Calculated properties

formula	space group	case	functional	remark	result	experimental value
In4PN3	#215	-	WC	-	mean atomic volume 17.6 A^3/atom	-
PbSi5C6	#156	-	DFT (PBE)	-	volumetric mass density 4.963 g/cc; mean nearest-neighbour (NN) spacing 1.912 Å; lattice parameter along the a axis 3.196 Å; unit-cell parameter c 15.88 Å; mean bond length between the Pb site and its 4 nearest neighbours 2.181 Å	-
silver gallium disulfide (AgGaS2)	#160	-	DFT (PBE)	doubtful	mean electronic dielectric constant ε_∞ 9.578; polarization-averaged long-wavelength refractive index 3.095	AgGaS2 (chalcopyrite, I-42d): electronic permittivity = 5.7, refractive index = 2.32
ordered Sc0.25Ga0.75N	#187	under 3 GPa pressure	DFT (r2SCAN)	-	calculated lowest direct band-gap energy E_dir 1.436 eV	-
FeAl2B6	#12	-	DFT (r2SCAN)	-	net magnetic moment μ 0.28 μ_B/atom	-
PbSiC2	#156	biaxially strained by -3% in the (0001) plane	PET-OMat-S (machine-learned potential)	-	mean atomic volume 13.7 A^3/atom	-
CdGe2I6	#164	-	DFT (LDA)	-	mean atomic volume 33.9 A^3/atom	-
V6Ir7Ga8Al8	#107	-	DFT (PBE)	-	maximum local spin moment 1.880 μ_B	-
TlGaBiI	P63mc	-	DFT (PBEsol)	-	mean atomic volume 36.6 A^3/atom	-
manganous oxide (MnO)	#166	biaxially strained by -1.5% in the (0001) plane	DFT (r2SCAN)	-	calculated band gap 1.87 eV	unstrained MnO (Fm-3m): band gap = 3.6 eV
CaMg2I6	-	2D slab	PW91	doubtful: it includes the strain energy of another functional's geometry	heat of formation -1.42 eV atom⁻¹	-
FeMn3Zn4	#123	+3% biaxial strain in (001), no Poisson relaxation	DFT (PBEsol)	-	mean density of states in a window of roughly ±0.2 eV centred on E_F 0.670 states/eV per atom; electron spin polarization in an energy window around E_F -44.70 %; maximum local spin moment 2.892 μ_B; strain energy 17.99 meV per atom; mean in-plane normal stress in the tension-positive convention 7.159 GPa	-
Ca2AsF	#166	under 10 GPa pressure	DFT (LDA)	-	mean atomic volume 17.3 A^3/atom	-
GeSi2	#164	biaxially strained by -1.2% in the (0001) plane	PET-MAD-S 1.6 (machine-learned potential)	-	mean atomic volume 20.6 A^3/atom	-
ordered NbAs0.75P0.25	#5	biaxially strained by +0.8% in the (010) plane	DFT (r2SCAN)	-	lattice parameter along the a axis 4.887 Å; unit-cell parameter b 11.59 Å; unit-cell parameter c 4.888 Å; volumetric mass density 7.527 g/cc; mean nearest-neighbour (NN) spacing 2.593 Å; min. Nb–1NN distance 2.564 Å	-
Ba10InAl10Pb	#25	-	MACE-MPA-0 (machine-learned potential)	without LO-TO splitting	highest Γ-point phonon frequency 266 1/cm	-
ScInGa2O6	#146	biaxially strained by +1.5% in the (0001) plane	DFT (PBE)	doubtful	harmonic mean of the directional hole effective masses 2.101 m0	-
Ga4Al3As7	#160	R3m-ordered, unlike-pair fraction 43%	DFT (PBEsol)	-	mean atomic volume 22.8 A^3/atom	-
tetragonal barium iron arsenide	#139	-	MACE-MPA-0 (machine-learned potential)	-	mean atomic volume 19.6 A^3/atom	volume = 20.43 Å³/atom (293 K, diffraction)
InBNP	P-6m2	-	PET-OMAD-S+D3(BJ) (machine-learned potential)	-	elastic tensor component C44 8.79 GPa; Hill-averaged Poisson ratio 0.323	-
ScTaC2	R-3m	+0.8% biaxial strain in the (0001) plane	DFT (r2SCAN)	-	mean density of states in a window of roughly ±0.2 eV centred on E_F 0.127 states/eV per atom; strain energy 2.677 meV per atom; mean in-plane normal stress in the tension-positive convention 4.428 GPa	-
marcasite-type RuAs2	Pnnm	+1.5% uniaxial strain along [010], other dimensions held	DFT (r2SCAN)	-	harmonic mean of the directional hole effective masses 0.294 m0; strain energy 4.501 meV per atom; uniaxial stress (+ tensile, − compressive) 5.606 GPa	-
TaW2Mo	#12	C2/m-ordered, unlike-pair fraction 67%	PET-OMat-S (machine-learned potential)	-	B_0 258 GPa	-
tin antimonide (SnSb)	#191	-	DFT (LDA)	-	mean density of states in a window of roughly ±0.2 eV centred on E_F 0.495 states/eV per atom; average v_F 13.84 10⁵ m/s	-